Simulation summary

When unstrained Na2La2Ti3O10 (I4/mmm) is measured, a = 3.835, c = 28.574 Å (diffraction). We ran PBEsol on Ruddlesden–Popper Na2La2Ti3O10 (under biaxial strain of +4.5% in the (001) plane) and found that its lattice parameter a is 4.001 Å, its c is 27.46 Å, its density ρ is 4.739 g cm⁻³, its average nearest-neighbor distance ⟨dNN⟩ is 2.017 Å, its minimum distance from O to its nearest neighbors is 1.732 Å and its maximum first-shell bond length around oxygen is 2.033 Å. Experiment gives La2TiO5 (Pnma) a = 11.007, b = 3.944, c = 11.4 Å (293 K, diffraction, on the paper's own axes). Experiment gives unstrained La2TiO5 (Pnma) a density of 5500 kg/m³, or 5.5 g/cm³. We ran PBE on orthorhombic La2TiO5 (No. 62) (-1% uniaxial deformation along [100]) and found that its lattice parameter a is 10.95 Å, its unit cell dimension b is 3.940 Å, its c is 11.60 Å, its density ρ is 5.387 g cm⁻³, its average nearest-neighbor distance ⟨dNN⟩ is 2.082 Å and its minimum distance from La to its nearest neighbors is 2.394 Å. We ran PBE+U on monoclinic BaCo2Mn2O8 (No. 12) and found that its lattice parameter a is 13.24 Å, its unit cell dimension b is 2.987 Å, its c is 9.383 Å and its β (conventional cell) is 132.3 deg. In experiments on ZnP2O6 (Cc), a = 7.635, b = 7.608, c = 16.335 Å (single crystal, 293 K, single-crystal X-ray diffraction, on the paper's own axes). In experiments on unstrained ZnP2O6 (amorphous), the density is 2.88 g/cm³ (melt-quenched glass). When monoclinic zinc metaphosphate (ZnP2O6) (No. 9) (+0.5% uniaxial deformation along [010]) is calculated with PBEsol, the lattice parameter a is 7.673 Å, the unit cell dimension b is 7.703 Å, the c is 16.43 Å, the density ρ is 3.056 g cm⁻³, the average nearest-neighbor distance ⟨dNN⟩ is 1.563 Å and the minimum distance from P to its nearest neighbors is 1.488 Å.